First-principles data

| Crystal | Space group | Case | Theory | Remark | Maximum zone-center phonon frequency (no LO-TO splitting) [cm^-1] | expt. |
|---|---|---|---|---|---|---|
| MnPt₂PdCo₂ | P4mm | - | rVV10 | without LO-TO splitting | 242 | - |
| C₅H₃At₂N | Fmm2 | - | HSE06+D3(BJ) | without LO-TO splitting | 3232 | - |
| SnGePb₈ | Imm2 | - | PET-OMat-S (machine-learned potential) | without LO-TO splitting | 153 | - |
| Mo₄CuGeC₂ | P6̄m2 | - | MACE-MPA-0 (machine-learned potential) | without LO-TO splitting | 396 | - |
| La₂C₂P₄ClF | Pm | - | PET-MAD-S 1.6 (machine-learned potential) | doubtful: it relaxed to a cell whose proportions differ from the given one's by over 8%; without LO-TO splitting | 1319 | - |
| Ta3Pd | Cmmm | - | EAM (force field) | doubtful: it relaxed to a cell whose proportions differ from the given one's by over 8%; without LO-TO splitting | 171 | - |
| w-indium nitride | - | +1.5% biaxial strain in the (0001) plane | LDA | without LO-TO splitting | 566 | InN (F-43m): highest zone-centre phonon 457 cm⁻¹ (film, Raman scattering) |
| Ta₂WCo₉ | R3m | - | MACE-MPA-0 (machine-learned potential) | without LO-TO splitting | 280 | - |
| Cd5BeSe4Te2 | P3m1 | - | SOGGA | without LO-TO splitting | 513 | - |
| Cd₆Zn₂Se₅Te₃ | P3m1 | - | Stillinger-Weber (force field) | without LO-TO splitting | 300 | - |
| NbAl₈ | I4/mmm | - | HSE | without LO-TO splitting | 306 | - |
| Mg2Sc2O5 | P63/mmc | - | rigid-ion Morse (force field) | without LO-TO splitting | 927 | - |
| KCdInCl₆ | P312 | - | GGA-PBEsol | without LO-TO splitting | 263 | - |
| C₁₆H₈N₂ | P1̄ | at 1 GPa | rVV10 | without LO-TO splitting | 3136 | - |
| 1T-tin disulfide | - | - | rev-vdW-DF2 | without LO-TO splitting | 329 | highest zone-centre phonon 339 cm⁻¹ (single crystal, room-temperature far-infrared reflectivity) |
| Nb2RuIrO8 | Imm2 | - | MACE-MPA-0 (machine-learned potential) | without LO-TO splitting | 721 | - |
| C₁₄H₄S₁₂ | P1̄ | - | CHGNet 0.3.0+D3(BJ) (machine-learned potential) | doubtful: it relaxed to a cell whose proportions differ from the given one's by over 8%; without LO-TO splitting | 3253 | - |
| MgHgSn₂As₄ | I4̄ | - | GGA-PBEsol | without LO-TO splitting | 285 | - |
| Mo₃Co₃Cu | R3m | - | SevenNet-0 (machine-learned potential) | without LO-TO splitting | 257 | - |
| Zr₂PdMn₃Al₂ | P3m1 | - | MACE-MPA-0 (machine-learned potential) | without LO-TO splitting | 322 | - |
| BiAt3 | R-3 | - | PET-MAD-S 1.6+D3(BJ) (machine-learned potential) | without LO-TO splitting | 103 | - |
| Cs₂MoI₆ | P3̄m1 | - | SevenNet-0 (machine-learned potential) | without LO-TO splitting | 151 | - |
| Zn₅CdSiO₈ | Immm | - | MACE-MPA-0 (machine-learned potential) | without LO-TO splitting | 599 | - |
| InSiGe₂C₃N | Pm | - | PET-MAD-S 1.6+D3(BJ) (machine-learned potential) | without LO-TO splitting | 802 | - |